According to PET-OMAD-S (machine-learned potential), Ca2 Pb3 Sb2 Sn1 in P4̄m2, No. 115 has an average volume per atom of 27.6 Å³/atom. At the PBE level, In2 O3 S3 V2 in C2, No. 5 (+0.8% (001) biaxial strain) shows an average volume per atom of 17.2 Å³/atom. According to PBEsol, Al1 Pt1 in P6̄m2, No. 187 has an average volume per atom of 14.8 Å³/atom. According to MACE-MPA-0 (machine-learned potential), In2TeP in Imma has an average volume per atom of 29.3 Å³/atom. At the PET-OMat-S (machine-learned potential) level, C2 Ge1 Si2 Sn1 in Cm, No. 8 (+1.5% (100) biaxial strain) shows an average volume per atom of 15.8 Å³/atom. In the lab, P3 Sn1 (R-3m) at ambient pressure shows a volume of 20.65 Å³/atom (diffraction). At the PET-MAD-S 1.6 (machine-learned potential) level, P3 Sn1 in R3̄m, No. 166 (pressure: 4 GPa) shows an average volume per atom of 19.5 Å³/atom. As measured, C1 Si1 (51-layer polytype, R3m) has a volume of 10.34 Å³/atom (diffraction). At the PBEsol level, C1 Si1 in Imm2, No. 44 shows an average volume per atom of 11.0 Å³/atom. According to PET-OMAD-S (machine-learned potential), B20 RuGe in P213 has an average volume per atom of 14.0 Å³/atom. As measured, S3 Ti1 (P21/m) has a volume of 18.12 Å³/atom (293 K, diffraction). According to PBE+D3(BJ), S3 Ti1 in P2₁/m, No. 11 has an average volume per atom of 17.8 Å³/atom. Experimentally, Cu1 Ni2 Sn1 (Fm-3m) has a volume of 13.05 Å³/atom (diffraction). At the PBEsol level, Cu1 Ni2 Sn1 in Pmm2, No. 25 shows an average volume per atom of 12.8 Å³/atom. According to PET-MAD-S 1.6 (machine-learned potential), Bi1 Cu1 O1 Se1 in P4/nmm, No. 129 (-1.6% [100] uniaxial strain) has an average volume per atom of 17.3 Å³/atom. At the MS2 level, Mg3PtSe2Te2 in Pmmm shows an average volume per atom of 22.4 Å³/atom. According to r2SCAN, Ba2 Ge4 Ni5 in C2/m, No. 12 (+0.8% (010) biaxial strain) has an average volume per atom of 19.4 Å³/atom. According to LDA, Al1 H6 La1 in R3̄m, No. 166 has an average volume per atom of 9.2 Å³/atom. According to CHGNet 0.3.0 (machine-learned potential), Ge1 Ir1 Pt1 Si1 in Pmn2₁, No. 31 (-1% [010] uniaxial strain) has an average volume per atom of 15.7 Å³/atom. At the r2SCAN level, Cu1 Hf5 Sn3 in P6₃/mcm, No. 193 shows an average volume per atom of 20.4 Å³/atom. Experimentally, CuSe (P63/mmc) has a volume of 19.31 Å³/atom (diffraction). According to PET-OMAD-S (machine-learned potential), klockmannite CuSe has an average volume per atom of 19.4 Å³/atom. At the PET-OMat-S+D3(BJ) (machine-learned potential) level, Mg1 O3 Zn2 in P3m1, No. 156 (+1.5% (101̄0) biaxial strain) shows an average volume per atom of 12.2 Å³/atom. According to r2SCAN+D3(BJ), Hf2 S5 Se1 Zr1 in P3m1, No. 156 (-1.5% (0001) biaxial strain) has an average volume per atom of 22.3 Å³/atom. According to rev-vdW-DF2, Mo1 S8 Ta1 W2 in Pmm2, No. 25 (-2% [100] uniaxial strain) has an average volume per atom of 18.0 Å³/atom. Experimentally, As (R-3m) has a volume of 21.30 Å³/atom (4 K, diffraction). According to r2SCAN+D4, As in Pm-3m has an average volume per atom of 19.5 Å³/atom. According to PBE, Au5 Br4 F1 in I4/mmm, No. 139 has an average volume per atom of 24.6 Å³/atom. Experimentally, FeNi (P4/mmm) has a volume of 11.49 Å³/atom (diffraction). At the MACE-MPA-0 (machine-learned potential) level, FeNi in Pm-3m shows an average volume per atom of 11.7 Å³/atom. According to r2SCAN, ordered Ca₀.₅Sr₀.₅O₂ in I422, No. 97 has an average volume per atom of 12.6 Å³/atom.